DFT results

We ran r²SCAN on B3 aluminum phosphide and found that its hole mass (harmonic mean over directions) is 0.366 m_e.
We ran GGA-PBEsol on orthorhombic silica [Fddd, #70] (+1% uniaxial strain along [100], other dimensions held) and found that its calculated smallest direct gap is 5.540 eV. Experimentally, unstrained SiO2 (P42/mnm) has an optical gap of 8.75 eV (single crystal, 290 K, optical absorption threshold).
When tetragonal HfTiN2 [P4/mmm, #123] is calculated with LAK, the density of states within about 0.2 eV of the Fermi level is 0.385 states/eV per atom and the mean Fermi velocity is 7.810 10⁵ m/s.
We ran SCAN on RhSb3 [Im-3] and found that its volume is 24.8 Å³/atom. Experimentally, it has a volume of 24.59 Å³/atom (diffraction).
When monoclinic Ga2Sb2Se3Te3 [C2/m, #12] is calculated with GGA-PBEsol, the density of states within about 0.2 eV of the Fermi level is 0.266 states/eV per atom.
When hexagonal boron phosphide [P-6m2, #187] is calculated with rev-vdW-DF2, the elastic constant C33 is 27.44 GPa and the elastic constant C44 is 6.33 GPa.
We ran GGA-PBEsol on Sr2RuSnO6 [P4/mmm] and found that its net magnetic moment is 0.17 μB/atom.
We ran HSE06@PBE on wurtzite gallium phosphide [P6_3mc, #186] (+1% biaxial strain in the (10-10) plane) and found that its calculated band gap is 2.03 eV. Measurements on GaP (P63mc) find a band gap of 2.19 eV (nanostructure, film, 10 K, photoluminescence excitation).
When hexagonal Ni4AlAs3 [P-6m2, #187] is calculated with GGA-PBEsol, the lattice constant a is 3.607 Å, the lattice constant c is 9.764 Å, the density is 7.341 g/cm³ and the mean distance to the nearest neighbour is 2.389 Å.
When orthorhombic NaYZr2O6 [Amm2, #38] (at 3 GPa) is calculated with HSE06@PBE, the calculated smallest direct gap is 5.388 eV.
We ran MACE-MPA-0 (machine-learned potential) on orthorhombic MgVO3 [Cmcm, #63] (remark: without LO-TO splitting) and found that its highest zone-center phonon frequency is 939 cm-1.
We ran PBE+D3(BJ) on trigonal MoNbS2Se2 [P3m1, #156] (on the lattice of MoReS2Se2) and found that its mean distance to the nearest neighbour is 2.456 Å and its mean distance from the Nb site to its 6 nearest neighbours is 2.498 Å.